* tetragonal BaO$_6$SrTi$_2$ (space group P4/mmm, tetragonal): GW (G0W0@PBEsol) calculated minimum direct band gap 3.256 eV; vs measured: BaO6SrTi2 (alloy, Pm-3m): smallest direct gap 3.96 eV (film, optical transmittance)
* In5P2Sb3 (space group Imm2), +2% uniaxial strain along [010]: DFT-r2SCAN calculated bandgap 0.0 eV
* Ti3Nb2Ru5 (space group P2/m), +1.6% uniaxial strain along [100]: DFT-r2SCAN lattice parameter a 7.044 Å, b 3.087 Å, length of lattice vector c 6.928 Å, crystallographic density D$_x$ 9.201 g/cc, mean distance to the closest neighbouring atom 2.663 Å, shortest Ti–neighbor distance in the first coordination shell 2.639 Å
* hexagonal S$_2$Se$_2$TaW (space group P$\bar{6}$m2, hexagonal): PBE+D3(BJ) formation enthalpy -0.8 eV/atom
* tetragonal LaNaO$_6$Ti$_2$ (space group P4/mmm, tetragonal): DFT-r2SCAN formation enthalpy -3.4 eV/atom
* rhombohedral AlGaO$_3$ (space group R3c, rhombohedral), pressurized to 2.5 GPa: DFT-PBEsol mean atomic volume 9 A^3/atom
* RuPt3GeSi3 (space group Pm): revPBE electronic DOS in a window of about ±0.2 eV centered on the Fermi energy 0.218 states/eV per atom
* rhombohedral Mg$_3$O$_8$Si$_2$Zn (space group R$\bar{3}$m, rhombohedral), ε$_{biax}$ = +2.4% in the (0001) plane, all other strains zero: SevenNet-0 (machine-learned potential) elastic strain energy 14.12 meV atom⁻¹, avg. in-plane stress (+ = tension) 9.177 GPa
* WRuN2 (space group Pmm2): PET-OMat-S (machine-learned potential) mean atomic volume 11 A^3/atom
* monoclinic AsNb$_3$P$_3$Ta (space group Cm, monoclinic): DFT-PBEsol mean atomic volume 16 A^3/atom
* zinc-blende SiGe (space group F-43m), -0.75% biaxial strain in the (001) plane: DFT-HSE06 calculated minimum direct band gap 2.588 eV
* hafnium niobium oxide HfNbO4 (space group R-3m): MACE-MPA-0 (machine-learned potential) lowest optical phonon frequency at Γ (imaginary shown as negative) 93.92 cm⁻¹